Simulation summary

ordered Ta0.5Nb0.5Ni3 (Pmm2), biaxial ε∥ = +1.5%, (100) plane / rSCAN / mean atomic volume 12.2 Å³/atom
Mo3W2TaN6 (P3m1), biaxial ε∥ = +0.75%, (11-20) plane / PET-OMAD-S (machine-learned potential) / mean atomic volume 11.8 Å³/atom
CuAu-ordered In0.5Ga0.5Sb (P-4m2) / DFT-PBE / mean atomic volume 33.7 Å³/atom
Mo3CrCN3 (Pm), at 1.5 GPa / DFT-PBE / mean atomic volume 9.7 Å³/atom
cubic perovskite lanthanum scandium oxide (Pm-3m) / DFT (LDA) / mean atomic volume 12.8 Å³/atom [experiment: LaScO3 (Pnma): volume 13.31 Å³/atom (diffraction)]
Hg3Pd7Ba2O14 (C2/m), +1.2% uniaxial deformation along [001] / PET-OMAD-S (machine-learned potential) / mean atomic volume 13.8 Å³/atom [experiment: unstrained Hg3Pd7Ba2O14 (C2/m): volume 13.79 Å³/atom (diffraction)]
Pt9Mo (P-6m2) / DFT (r2SCAN) / mean atomic volume 15.4 Å³/atom
Al2CuAg (R3m), biaxial ε∥ = +2%, (11-20) plane / DFT-PBE / mean atomic volume 15.9 Å³/atom
Fe2BiScO6 (R3) / PET-OMat-S (machine-learned potential) / mean atomic volume 12.1 Å³/atom
GaN (gallium mononitride), +0.5% uniaxial deformation along [11-20] / Tersoff (force field) / mean atomic volume 11.4 Å³/atom [experiment: unstrained GaN (P63mc): volume 11.52 Å³/atom (diffraction)]
CGe2Si7 (R3m) / DFT-PBEsol / mean atomic volume 18.5 Å³/atom
Ti2ZrBa3O9 (Pmm2), -0.8% uniaxial deformation along [010] / rigid-ion Morse (force field) (remark: doubtful) / mean atomic volume 13.5 Å³/atom
TiPtAl2 (Pmn21) / DFT-PBEsol / mean atomic volume 15.0 Å³/atom
cubic perovskite caesium cadmium fluoride / MS2 / mean atomic volume 18.1 Å³/atom
ReMoS2Se2 (P-6m2) / DFT (LDA) / mean atomic volume 18.2 Å³/atom
AgAu7 (Pmmm), +1.5% uniaxial deformation along [001] / EAM (force field) / mean atomic volume 16.9 Å³/atom